DFT results

PBEsol+D3(BJ) gives O2Si (space group Cc) a calculated band gap of 6.42 eV. In the lab, O2Si (α-quartz, P3121) shows a band gap of 8.9 eV.
DFT (PBEsol) predicts that ordered Cd0.75Hg0.25S (space group Cm) has a calculated band gap of 0.60 eV.
HSE06@PBE gives ordered Hf0.5Zr0.5O2 (space group P2_1/m) a calculated band gap of 6.26 eV.
DFT (PBEsol) predicts that the (001) surface of S (space group Pm-3m) (5.1 Å film) has a calculated band gap of 0.00 eV. Experiment gives bulk S (orthorhombic, Fddd) a band gap of 2.6 eV.
PW91 predicts that Al2As2InSb (space group Cm) has a calculated band gap of 0.65 eV.
rev-vdW-DF2 predicts that the (110) facet of GaSnTe2 (space group P4/mmm) (t_film = 15.2 Å) has a calculated band gap of 0.00 eV.
DFT (PBEsol) gives a two-dimensional crystal of ordered Hf0.25Zr0.75SnTe4 a calculated band gap of 0.00 eV.
HSE06@PBE predicts that ordered Ga0.6Al0.4Sb (space group Imm2) has a calculated band gap of 1.14 eV. Experimentally, Ga0.6Al0.4Sb (alloy, F-43m) has a band gap of 1.16 eV (300 K, cast ingot, p-type 8.6e17 to 2.8e18 cm-3, optical).
HSE06@PBE predicts that the (11-20) surface of CdMgSTe (space group P3m1) (6.5 Å film) has a calculated band gap of 2.85 eV.
DFT-LDA predicts that a two-dimensional crystal of LiO2Sb (space group P4mm) (3-layer) has a calculated band gap of 0.92 eV.
HSE06@PBE gives the (001) facet of S2Sn (space group Fd-3m) (t_film = 5.2 Å) a calculated band gap of 2.22 eV. In experiments on S2Sn (P-3m1), the band gap is 2.2 eV (n-type).
PBEsol0 gives marshite (CuI) (remark: doubtful: the pseudopotential, basis or grid may have caused an error) a calculated band gap of 2.76 eV. In the lab, CuI (F-43m) shows a band gap of 2.95 eV (sphalerite, 298 K, direct).
HSE03 gives ordered CuBr0.5I0.5 (space group P3m1) a calculated band gap of 1.98 eV.
DFT (PBE) gives the (001) facet of Cu (t_film = 3.6 Å) a calculated band gap of 0.00 eV. As measured, bulk Cu (Fm-3m) has a band gap of 0 eV (a metal, no gap).
PBE0@PBE gives wurtzite GaP (space group P63mc) a calculated band gap of 2.69 eV. Measurements on GaP (P63mc) find a band gap of 2.19 eV (nanostructure, film, 10 K, photoluminescence excitation).
PBE0@PBE gives the (11-20) facet of ordered Ge0.25Si0.75 (space group P3m1) (slab thickness 9.6 Å, H-passivated) a calculated band gap of 2.55 eV.